{"compound": "MnFeB8", "space_group": "P2/m", "method": "PBEsol", "volume [Å³/atom]": 7.1}
{"compound": "zinc-blende indium bismuthide", "method": "PBEsol", "volume [Å³/atom]": 38.0, "observed": "InBi (P4/nmm): volume = 29.88 Å³/atom (diffraction)"}
{"compound": "MgAl2SnO6", "space_group": "R3", "method": "PBEsol", "volume [Å³/atom]": 9.8}
{"compound": "intermetallic BaSr₈MgLa₂", "space_group": "Imm2, no. 44", "method": "SevenNet-l3i5 (machine-learned potential)", "volume [Å³/atom]": 48.5}
{"compound": "Lu4SO7", "space_group": "Cm", "method": "r²SCAN+D4", "volume [Å³/atom]": 13.2}
{"compound": "Cd3ZnTe3Se", "space_group": "Cm", "method": "Stillinger-Weber (force field)", "volume [Å³/atom]": 30.9}
{"compound": "titanium molybdenum nitride Ti₃MoN₄", "space_group": "C2/m, no. 12", "method": "PBEsol", "volume [Å³/atom]": 9.4}
{"compound": "orthorhombic SrIrO₃", "method": "SevenNet-l3i5 (machine-learned potential)", "volume [Å³/atom]": 12.7}